Calculated properties

Q: What does BEEF-vdW give for a slab model of the (101̄0) surface of Fe₃Ga (about 13 Å thick)?
A: The calculated energy gap is 0.0 eV.

Q: What does GGA-PBEsol give for HgGe₂S₂ in No. 166 (remark: doubtful: the gap is so narrow that the bands may be crossed or inverted)?
A: The calculated energy gap is 0.1 eV.

Task: estimate the HISS result for the (100) facet of InMnF₃ in No. 12 (21.6 Å film) (remark: not the ground state).
Answer: calculated energy gap 3.5 eV

Task: estimate the HISS result for Ra₂YMoO₆ in No. 225.
Answer: calculated energy gap 0.0 eV

Q: What does HSE06 give for YScPd2 in P4/mmm?
A: The calculated energy gap is 0.0 eV.

Q: What does rMS-RPBEl give for a slab model of the (001) surface of TiNiAl₂ (about 12 Å thick (on the ordered crystal's own axes), with Ag for the outermost Al)?
A: The calculated energy gap is 0.0 eV.

Task: estimate the HISS+SOC result for the (010) facet of β-RbSiH₃ (13.4 Å film).
Answer: calculated energy gap 3.4 eV

Task: estimate the r²SCAN result for the (101) facet of Y₂Sc₄Sn₃O₂ in No. 139 (12.8 Å film).
Answer: calculated energy gap 0.0 eV

Task: estimate the HSE06 result for MgCu₂Zn₄ in No. 139.
Answer: calculated energy gap 0.0 eV

Task: estimate the r²SCAN+D3(BJ) result for KPbBr3 in Cmcm.
Answer: calculated energy gap 3.2 eV

Task: estimate the HSE06 result for PdNb₂TeSe₅ in No. 8.
Answer: calculated energy gap 0.0 eV

Task: estimate the GGA-PBEsol result for HfNiSi in No. 166 (remark: doubtful: the gap is so narrow that the bands may be crossed or inverted).
Answer: calculated energy gap 0.1 eV

Task: estimate the HSE06 result for ordered Cd₀.₆Zn₀.₄Te in No. 119.
Answer: calculated energy gap 1.7 eV
When Cd0.6Zn0.4Te (alloy, F-43m) is measured, the band gap is 1.84 eV (film, 4.5 K, exciton photoluminescence plus binding energy).

Q: What does HISS give for ordered Ta₀.₅Nb₀.₅P₂ in No. 1?
A: The calculated energy gap is 0.0 eV.

Task: estimate the vdW-DF-cx result for IrCoZn₆ in No. 25.
Answer: calculated energy gap 0.0 eV

Task: estimate the HISS result for the (100) surface of Ca6GaAl in I4/mmm (5.2 Å film).
Answer: calculated energy gap 0.0 eV